Task: estimate the PET-OMAD-S (machine-learned potential) result for WMo7N8 in P3m1 (biaxial ε_∥ = -4.5%, (0001) plane).
Answer: cell volume per atom 9.3 A^3/atom

Task: estimate the SevenNet-l3i5+D3(BJ) (machine-learned potential) result for Ga3B3N5As in Cm (+0.8% uniaxial strain along [100]).
Answer: cell volume per atom 11.1 A^3/atom

Q: What does PBE give for Ba2ZrNbO6 in P4/mmm?
A: The cell volume per atom is 14.6 A^3/atom.

Q: What does PBE give for MgCdZnO3 in P3m1 (-0.75% uniaxial strain along [1-100])?
A: The cell volume per atom is 11.0 A^3/atom.

In experiments on unstrained Se (P3121), the volume is 27.26 Å³/atom (diffraction).
Task: estimate the PET-MAD-S 1.6+D3(BJ) (machine-learned potential) result for t-Se (biaxial ε_∥ = +2.4%, (0001) plane) (remark: doubtful: it relaxed to a cell whose proportions differ from the given one's by over 8%).
Answer: cell volume per atom 28.7 A^3/atom

Q: What does LDA give for Ga2NBr in P-6m2?
A: The cell volume per atom is 20.3 A^3/atom.

Q: What does PET-OMAD-S (machine-learned potential) give for BaCaAu2Si2 in Pmm2 (under uniaxial strain of -4.5% in the [001] direction)?
A: The cell volume per atom is 23.7 A^3/atom.

Task: estimate the r²SCAN+D3(BJ) result for Ga2PAs in P3m1 (biaxial ε_∥ = -3%, (10-10) plane).
Answer: cell volume per atom 20.3 A^3/atom